| crystal | space group | system | method | remark | result | experimental value |
|---|---|---|---|---|---|---|
| MgPb3S5Sn | Cm, #8 | neutral Pb interstitial, 30-atom host supercell, chemical potentials taken from the elemental phases | r2SCAN meta-GGA | - | defect formation enthalpy ΔHf 2.37 eV | - |
| BaAl2O4 | P6322 | - | HSE06 hybrid DFT | - | average volume per atom 14.9 Å³ per atom | volume = 14.88 Å³/atom (diffraction) |
| ordered GaSe0.375S0.625 | P1, #1 | As replacing Se (site 1 of 3), on 1 of 6 sublattice sites | PBEsol+D3(BJ) | doubtful: it includes the strain energy of another functional's geometry | substitution energy E_sub 1.71 eV | - |
| Heusler AlFe2Mn(110) surface | Fm-3m, #225 | 7.9-Å-thick slab | r²SCAN+rVV10 | not the ground state | net magnetic moment μ 1.86 μB/atom | - |
| AlBaFSi(100) surface | P4/nmm, #129 | 12.6-Å-thick slab | r2SCAN meta-GGA | - | ionization potential 3.22 eV | - |
| Mg2CdHgSe4 | I-42m | Ga substituting for Hg, 1 in 4 | AM05 | doubtful: it includes the strain energy of another functional's geometry | substitution energy E_sub 0.10 eV | - |
| pseudowollastonite-type strontium metasilicate | - | Sc replacing Sr (site 1 of 2), on 1 of 6 sublattice sites | DFT (PBEsol) | - | calculated widest band gap in the vicinity of the Fermi level 4.522 eV; calculated HOMO-LUMO gap 0.000 eV | - |
| BaCaLaN2 | P2/m, #10 | - | r²SCAN+D3(BJ) | - | crystallographic density Dx 4.610 g cm⁻³; mean nearest-neighbor separation 2.530 Å; unit-cell edge length a 6.511 Å; b-axis length 3.749 Å; c 10.27 Å; conventional unit cell angle β 98.23 deg | - |
| Ag2HgSiSe4 | I-42m | (100) surface, 8.8 Å film | WC | - | electron affinity 5.03 eV | - |
| BrCu2Ga4IS6 | P1, #1 | - | r2SCAN meta-GGA | - | average bond length from I to its 2 closest atoms 2.576 Å | - |
| ZrSeTe | Cm | sheet, 1 layer | HSE06+D3(BJ) | doubtful: this k-mesh is coarse for a metal | ionization potential 5.12 eV | - |
| Pt5Sn | Cmmm, #65 | neutral Pt vacancy defect (site 1 of 3), 36-atom host supercell | TM | - | N(E) within ~0.4 eV of EF 0.737 states/eV per atom | - |
| scheelite-type ScVO4 | I41/a | (001) surface, 10.5 Å film | HSE06 hybrid DFT | - | electron affinity 4.80 eV | - |
| cubic CaSiO3 perovskite | Pm-3m | Nb substituting for Ca, 1 in 8 | DFT (PBEsol) | - | substitution energy E_sub 7.99 eV | - |
| rubidium copper trichloride (RbCuCl3) | I4/mmm, #139 | neutral Cl-on-Cu antisite defect (4-fold site), 30-atom host supercell | r²SCAN+D3(BJ)-ATM | - | net spin magnetic moment per cell 0.000 μ_B; highest spin moment of any atom 0.373 μ_B | - |
| ordered GaAs0.8Sb0.2 | I-4, #82 | - | DFT-LDA | doubtful: the gap is so narrow that the bands may be crossed or inverted | calculated Eg 0.12 eV | - |